DFT results

At the r2SCAN level, RbCd(CO3)F [P-6c2] shows a volume of 15.3 Å³ per atom. As measured, it has a volume of 15.23 Å³/atom (293 K, diffraction). According to r2SCAN, Cs2 F6 In1 Tl1 [Fm-3m] has a volume of 21.1 Å³ per atom. At the r2SCAN+U level, F12 Fe1 Li1 Ni4 [I4_1md] shows a formation energy of -2.47 eV per atom. At the PBEsol+DMFT at 600 K with a fixed double counting, paramagnetic level, LiNi2O4 spinel (double counting: fixed, kelvin: 600) shows a paramagnet's gap by DMFT of 0.0 eV, a mass enhancement by DMFT of 1.7, an electronic heat capacity coefficient γ by DMFT, per formula unit of 34.2 mJ/(mol K²), a paramagnet's largest lasting local moment along one axis by DMFT of 0.5 μB and a largest instantaneous local moment along one axis by DMFT of 1.27 μB. According to r2SCAN, L10 PtZn has a magnetic moment of 0.00 μB per atom. According to HSE06, F7 In1 Rb1 Tl3 [P1] has a calculated least direct gap of 5.04 eV, a density of 6.22 g/cm³ and an energy above competing phases of 9 meV/atom. At the PBE level, ZnMn2O4F2 [P42/mnm] shows a volume of 10.3 Å³ per atom. According to r2SCAN, Al1 Eu2 O6 Si1 [C2] has a formation energy of -3.26 eV per atom.